DFT results

AlAs [P4/nmm]
functional: rev-vdW-DF2
volume: 22.9 Å³ per atom
measured: AlAs (F-43m): volume = 22.67 Å³/atom (diffraction)

NbZrAg [I4mm]
functional: PET-OMat-S (machine-learned potential)
volume: 19.5 Å³ per atom

PdIn [P6₃/mmc]
functional: LDA
volume: 19.3 Å³ per atom

Ga₆P₂AsSb₃ [P3m1], uniaxial strain ε = +3.6% along [0001]
functional: PET-MAD-S 1.6 (machine-learned potential)
volume: 25.4 Å³ per atom

Zr3N2 [R-3m], -2.4% uniaxial strain along [1-100]
functional: r²SCAN
volume: 14.4 Å³ per atom

Al₂In₂N₂PAs [P1]
functional: r2SCANh
volume: 17.4 Å³ per atom

LuScB₂O₆ [R-3], uniaxial strain ε = +0.5% along [0001]
functional: HSE06
volume: 10.7 Å³ per atom

Sc₂AuIn [P4/mmm], under an applied pressure of 0.5 GPa
functional: BLYP
volume: 22.0 Å³ per atom

Fe₈B₃C [P422]
functional: PBEsol
volume: 8.5 Å³ per atom

LaTaO₄ [P2/c]
functional: PBEsol
volume: 13.6 Å³ per atom
measured: LaTaO4 (Cmc21): volume = 13.63 Å³/atom (diffraction)

HfNi₂Si₂ [I4/mmm], under an applied pressure of 20 GPa
functional: r2SCAN-L
volume: 12.3 Å³ per atom

RuRh₂Pt [I4/mmm]
functional: PBEsol
volume: 13.8 Å³ per atom

SnHgSe₂ [Pmmn]
functional: rVV10
volume: 29.2 Å³ per atom

MgZrTiO₅ [Cmc2₁], under an applied pressure of 4 GPa
functional: PBEsol
volume: 12.0 Å³ per atom

Rb2PtSe2 [Immm], +1.2% biaxial strain in the (100) plane
functional: PBEsol
volume: 29.2 Å³ per atom

Cs₂Li₄BiSb [Pmm2]
functional: PBEsol
volume: 31.6 Å³ per atom

Ba₂PdH₄ [I4/mmm]
functional: SCAN
volume: 17.6 Å³ per atom

Re₃Si₄ [I4/mmm], under an applied pressure of 16 GPa
functional: r²SCAN
volume: 12.3 Å³ per atom

LuMn₂O₆ [P-31m]
functional: SevenNet-0 (machine-learned potential)
volume: 11.3 Å³ per atom

V₅In [Cmmm]
functional: PBEsol
volume: 14.2 Å³ per atom

Hf₂TiSSe₅ [Cm], under an applied pressure of 3 GPa
functional: HSE06+D3(BJ)
volume: 21.0 Å³ per atom

TaHf₂AlB₈ [P6/mmm]
functional: PET-OMAD-S (machine-learned potential)
volume: 9.2 Å³ per atom

ordered Ga₀.₅Al₀.₅P [P-4m2]
functional: GFN1-xTB (tight binding)
volume: 21.9 Å³ per atom

Sr₃S₂Se [P-3m1]
functional: r²SCAN
volume: 28.7 Å³ per atom